First-principles data

formula & symmetry & system & measured & theory & remark & result \\
\hline
La$_{5}$GaSe$_{8}$ & I-4 & n-type carriers & - & r2SCAN + spin-orbit coupling & - & highest power factor over relaxation time (with a coefficient of at least 100 microvolt per K, 300 K) 3.0 ×10¹⁰ W/(m K² s) \\
Ca$_{2}$P$_{2}$Se$_{6}$ & P2$_{1}$/c & - & - & r²SCAN & - & mean on site force constant (Ca) 49 N/m; mean on site force constant (P) 308 N/m; mean on site force constant (Se) 117 N/m \\
Bi$_{2}$Te$_{2}$S & R3m & - & Bi2Te2S (R-3m): volume = 32.48 Å³/atom (diffraction) & r2SCAN+rVV10 & - & volume 31.7 Å³ per atom \\
TiSnS$_{3}$ & Pnma & n-type carriers & - & r2SCAN + spin-orbit coupling & The undoped crystal's own electrons and holes change the coefficient by 10 μV/K or more up to 10¹⁹ per cm³ at 600 K and up to 10²⁰ at 900 K, and the second set's often at heavier doping and lower temperature too. Those values, of which some even have their sign reversed, hang on the gap, and on giving electrons and holes the same relaxation time. r2SCAN usually makes a gap too narrow. HSE06 gives these bands a gap of 0.82 eV & Seebeck coefficient at 300 K (doping 1e+18 per cm³) -604 μV/K; Seebeck coefficient at 300 K (doping 1e+19 per cm³) -409 μV/K; Seebeck coefficient at 300 K (doping 1e+20 per cm³) -217 μV/K; Seebeck coefficient at 300 K (doping 1e+21 per cm³) -63 μV/K \\
Cu$_{2}$CoSiO$_{5}$ & C2/m & - & - & r2SCAN+U & - & energy above hull 37 meV/atom; density 4.75 g/cm³ \\
half-Heusler VRuSb & - & n-type carriers & - & r2SCAN + spin-orbit coupling & The undoped crystal's own electrons and holes change the coefficient by 10 μV/K or more up to 10¹⁹ per cm³ at 600 K and up to 10²⁰ at 900 K, and the second set's often at heavier doping and lower temperature too. Those values hang on the gap, and on giving electrons and holes the same relaxation time. HSE06 gives these bands a gap of 1.05 eV & Seebeck coefficient at 600 K (doping 1e+18 per cm³) -126 μV/K; Seebeck coefficient at 600 K (doping 1e+19 per cm³) -362 μV/K; Seebeck coefficient at 600 K (doping 1e+20 per cm³) -249 μV/K; Seebeck coefficient at 600 K (doping 1e+21 per cm³) -141 μV/K \\
LaCuO2 & P63/mmc & at 300 K & - & r²SCAN & - & cubic forces at classical thermal displacements percent of harmonic 20; four phonon percent of heat carrying phonons scattering 13; tunnelling percent of conductivity 1 \\
MgAl$_{3}$SiO$_{6}$(BO$_{3}$) & Pnma & - & - & r²SCAN & - & rms displacement at 298 K (O, a) 0.078 Å; rms displacement at 298 K (O, b) 0.067 Å; rms displacement at 298 K (O, c) 0.070 Å \\